DFT results

* tetragonal lutetium tantalate (I41/a): HSE06 ΔEf -3.33 eV atom⁻¹
* orthorhombic VPdBe (Pnma): r2SCAN ΔEf -0.25 eV atom⁻¹
* tetragonal TiCrAs (I4/mmm): r2SCAN ΔEf -0.63 eV atom⁻¹
* orthorhombic LaRuB4 (Cmmm): r2SCAN ΔEf -0.52 eV atom⁻¹
* orthorhombic Eu2(CO3)F2 (Fmm2): r2SCAN ΔEf -2.98 eV atom⁻¹
* hexagonal NaCuSnSe2 (P63mc): HSE06 ΔEf -0.61 eV atom⁻¹
* hexagonal LuBiCl3F3 (P-6): HSE06 ΔEf -2.42 eV atom⁻¹
* triclinic InSiI5 (P1): r2SCAN+rVV10 ΔEf -0.46 eV atom⁻¹
* monoclinic Cs6GaSb3 (P21/m): r2SCAN+rVV10 ΔEf -0.63 eV atom⁻¹
* Tl2YBiSe4 (C2/c): r2SCAN+rVV10 ΔEf -1.05 eV atom⁻¹
* demicheleite-(I) (bismuth sulfide iodide): r2SCAN+rVV10 ΔEf -0.50 eV atom⁻¹ [lab value: formation enthalpy -116.3 kJ/mol (powder, 298 K, decomposition pressure measurements)]
* tetragonal Ba2CrO2(CO3) (P-421m): r2SCAN+U+rVV10 ΔEf -2.49 eV atom⁻¹
* orthorhombic Y(CO3)(OH)·H2O (Cmc21): r2SCAN+rVV10 ΔEf -1.95 eV atom⁻¹
* Cs2Cu4ClF11 (C2): r2SCAN ΔEf -2.03 eV atom⁻¹
* hexagonal Ce3CuGa2Al3 (P-62m): PBE ΔEf -0.46 eV atom⁻¹
* tetragonal SrTi2Ge2 (I4/mmm): r2SCAN ΔEf -0.59 eV atom⁻¹